[HSE06+D3] TeSe in P1: theoretical band gap = 1.4 eV [measured: Se0.5Te0.5 (alloy, P3121): optical gap 0.75 eV (approximate, nominal composition, optical absorption)]
[HISS] Fe3SrBa2O9 in P-3m1, No. 164, under +2.25% shear between [11-20] and [1-100]: theoretical band gap = 0.0 eV
[HSE06 hybrid DFT] Mo5Ti3 in P4/mmm, No. 123, biaxially strained by -1.2% in the (110) plane: theoretical band gap = 0.0 eV
[HSE06 hybrid DFT] Sr3CaO12 in C2: theoretical band gap = 4.5 eV
[mBEEF] Sn3S in P6322: theoretical band gap = 0.0 eV
[DFT (PBEsol)] 21H-SiC in P3m1, No. 156, biaxially strained by -1% in the (0001) plane: theoretical band gap = 1.5 eV [measured: unstrained SiC (phase not stated): band gap 3.2 eV]
[HSE06 hybrid DFT] Hg2Pb2SeTe3 in Cm, No. 8: theoretical band gap = 0.5 eV
[HSE06+D3] C5H8NO3PTe in P2_1/c, No. 14: theoretical band gap = 2.7 eV
[LDA (VWN)] AlHfGe in Cmcm, No. 63, biaxially strained by -0.75% in the (001) plane: theoretical band gap = 0.0 eV
[rVV10] ordered TiBr2.5Cl0.5 in Amm2, No. 38 (remark: doubtful: the gap is so narrow that the bands may be crossed or inverted): theoretical band gap = 0.0 eV
[HSE06 hybrid DFT] Hg3Cd2S2Se3 in Cm, No. 8, biaxially strained by -3.6% in the (100) plane: theoretical band gap = 0.6 eV
[rev-vdW-DF2] TaWSSe3 in P-3m1, at 4 GPa: theoretical band gap = 0.0 eV
[vdW-DF2] TiHfS2Se2 in P2/m, No. 10, at the lattice parameters of HfZrS2Se2: theoretical band gap = 0.3 eV
[r²SCAN+D3(BJ)] C14H4S12 in P-1, No. 2, under 4 GPa pressure: theoretical band gap = 0.8 eV
[sX-LDA] CaIn2Pb in P4/mmm: theoretical band gap = 0.0 eV
[GAM] Hf5C4P in Immm, No. 71: theoretical band gap = 0.0 eV
[HSE06 hybrid DFT] Sn3WSe8 in P2/m, No. 10: theoretical band gap = 0.0 eV
[r2SCAN meta-GGA] InLi2AgF6 in R3, No. 146: theoretical band gap = 2.4 eV
[AM05] Pb2SiC in R3m, No. 160: theoretical band gap = 0.0 eV
[M06-SX] InHgCuTe3 in Cm, No. 8: theoretical band gap = 0.7 eV
[HSE06 hybrid DFT] SbO2 in I41/amd: theoretical band gap = 0.0 eV [measured: SbO2 (Pna21): band gap 3.26 eV (powder, UV-vis absorption at room temperature)]
[PBE0-1/3] Ir8Te5S7 in P1, +1.2% biaxial strain in the (001) plane: theoretical band gap = 1.7 eV
[HSE06 hybrid DFT] WYN3 in C2/m, No. 12: theoretical band gap = 1.3 eV
[vdW-DF-cx] SrRu2Se6 in P-31m: theoretical band gap = 0.0 eV